- La3AuN3 (lanthanum gold nitride) [P4/mmm, no. 123]: HSE03+SOC calculated E_gap 0.0 eV
- Cu6SnWSe8 (copper tin tungsten selenide) [F-43m, no. 216]: BEEF-vdW calculated E_gap 0.2 eV
- Y4SnWS2 [P2/m]: WC calculated E_gap 0.0 eV
- MgTe [Fm-3m], +0.5% uniaxial strain along [001]: M11 calculated E_gap 5.9 eV [observed: unstrained MgTe (phase not stated): band gap = 3.5 eV (approximate value)]
- Mg3Se2S [Pm]: mBJ calculated E_gap 4.2 eV
- VPbO2 (vanadium lead oxide) [R-3m, no. 166], FM configuration: DFT-r2SCAN calculated E_gap 0.0 eV
- RbAgC2 (rubidium silver carbide) [P4_2/mmc, no. 131], fixed CsAgC2 cell: DFT (LDA) calculated E_gap 2.5 eV
- Li6WO6 (lithium tungsten oxide) [R-3, no. 148]: DFT-PBEsol calculated E_gap 3.5 eV
- Au8Ag [I4/mmm], +1% uniaxial strain along [110], other dimensions held: HISS calculated E_gap 0.0 eV
- C8H4Cr2O8P2 [Cmce, no. 64]: DFT-HSE06 calculated E_gap 3.1 eV
- HfZr2Ni4Ge4 (hafnium zirconium nickel germanide) [Immm, no. 71], uniaxial strain ∥ [100]: -1%: DFT-PBEsol calculated E_gap 0.0 eV
- Pb4Sb6S13 [P1, no. 1], external pressure of 0.5 GPa: DFT-HSE06 calculated E_gap 1.5 eV
- InGa6P7 (indium gallium phosphide) [R3m, no. 160]: DFT-HSE06 calculated E_gap 2.0 eV
- MgHg2ZnTe4 (magnesium mercury zinc telluride) [P-4m2, no. 115]: HSE12 calculated E_gap 1.4 eV
- Ti4Ir2Si3Ge [Amm2]: DFT (LDA) calculated E_gap 0.0 eV
- As4S3Te3, sheet, +3% biaxial strain in its plane: DFT-r2SCAN calculated E_gap 0.9 eV
- Kr [P63/mmc]: DSH calculated E_gap 12.5 eV [observed: Kr (Fm-3m): band gap = 11.59 eV]
- GeSiO4 [Cmmm], on the lattice of SnSiO4: LDA (VWN) calculated E_gap 1.1 eV
- Pb3SeTe2 [Cmmm, no. 65], external pressure of 2 GPa: DFT-HSE06 calculated E_gap 0.0 eV
- RbCrTeO6 [P312, no. 149], external pressure of 10 GPa: M06-2X calculated E_gap 5.3 eV
- Ba2SnO2S2 [P2_1/m, no. 11]: DFT-PBEsol calculated E_gap 2.1 eV
- Ti2WAl2 intermetallic [C2/m, no. 12], external pressure of 15 GPa: DFT-HSE06 calculated E_gap 0.0 eV
- Sb3S4 [P6_3/m, no. 176]: HSEsol calculated E_gap 0.0 eV
- C18H16N4O2 [P-1]: HSE06+D3(BJ) calculated E_gap 2.4 eV